We ran WC on BaZnGe2O6 [R-3] (remark: doubtful) and found that its hole mass (harmonic mean over directions) is 1.838 m_e. We ran r2SCAN+SOC on L12 Ni3Sn [Pm-3m] and found that its density of states within about 0.2 eV of the Fermi level is 0.680 states/eV per atom. We ran DFT-PBEsol on Ca2NiO4 [I4/mmm] (spins alternating (101) planes) and found that its net magnetic moment is 0.00 μB per atom. When Pt₄Au₂Se₃S₃ [P3m1] is calculated with MACE-MPA-0 (machine-learned potential), the elastic constant C44 is 2.11 GPa and the Poisson's ratio (Hill average) is 0.427. When SrNi2Ge2 [I4/mmm] is calculated with DFT (r2SCAN), the volume is 17.8 Å³ per atom. We ran DFT-PBEsol on MnCu₄In [F4̄3m] (up-up-down-down antiferromagnetic order) and found that its density of states within about 0.4 eV of the Fermi level is 0.461 states/eV per atom and its largest spin moment on one atom is 3.781 μB. In the lab, MnCu4In (P63mc) shows an ordered moment of 4.5 μB (for Mn, at 22 K, by neutron diffraction). We ran HLE16 on AlAsO₄ [C222₁] (biaxially strained by -3% in the (001) plane, cell otherwise fixed) and found that its hole mass (harmonic mean over directions) is 3.492 m_e. We ran CAM-B3LYP on PbTiSe₃ [Amm2] and found that its computed band gap is 3.31 eV. When SiH₈ [I4̄m2] (at 2 GPa) is calculated with vdW-DF-C09 (remark: without LO-TO splitting), the highest zone-center phonon frequency is 4079 cm⁻¹. When PdCu [Pmmn] is calculated with DFT-PBEsol, the elastic Debye temperature is 322.4 K. We ran DFT (LDA) on FeCo₂Ni [I4̄m2] (biaxially strained by +0.8% in the (001) plane) and found that its density of states within about 0.2 eV of the Fermi level is 0.974 states/eV per atom, its mean Fermi velocity is 2.811 10⁵ m/s, its spin polarisation near the Fermi level is -28.57 %, its largest spin moment on one atom is 2.469 μB, its magnetocrystalline anisotropy (positive for an easy axis) is 0.023 meV/atom and its magnetocrystalline anisotropy per volume (positive for an easy axis) is 0.362 MJ/m³. We ran SCAN+rVV10 on FePt [R3̄m] and found that its net magnetic moment is 1.64 μB per atom. As measured, FePt (L1_0, P4/mmm) has a saturation moment per atom of 1.7 μB (approximate value, magnetometry).